Q: What does DFT-PBEsol give for InCuGa2O4 (indium copper gallium oxide) (P-6m2) (+0.8% (10-10) biaxial strain)?
A: The volume is 11.9 Å³ per atom.

Q: What does MACE-MPA-0 (machine-learned potential) give for Cu2InScO4 (copper indium scandium oxide) (P2/m)?
A: The volume is 13.8 Å³ per atom.

Task: estimate the PET-OMAD-S (machine-learned potential) result for Ge3Si3N8 (Cc) (+1.2% biaxial strain in the (001) plane).
Answer: volume 11.6 Å³ per atom

Measurements on LiGaO2 (Pna21) find a volume of 10.75 Å³/atom (diffraction).
Q: What does DFT-PBEsol give for α-lithium gallium oxide (R-3m)?
A: The volume is 8.8 Å³ per atom.

Task: estimate the MACE-MPA-0 (machine-learned potential) result for InBN2 (Cm) (+3% [010] uniaxial strain).
Answer: volume 12.0 Å³ per atom

Task: estimate the DFT-PBEsol result for GaAlNP (Pmm2).
Answer: volume 15.1 Å³ per atom

When unstrained CrN (Fm-3m) is measured, the volume is 8.92 Å³/atom (diffraction).
Q: What does DFT-PBEsol give for chromium mononitride (I4/mmm) (-0.5% (001) biaxial strain)?
A: The volume is 8.4 Å³ per atom.

Q: What does PET-OMat-S (machine-learned potential) give for L10 CoNi (P4/mmm)?
A: The volume is 10.8 Å³ per atom.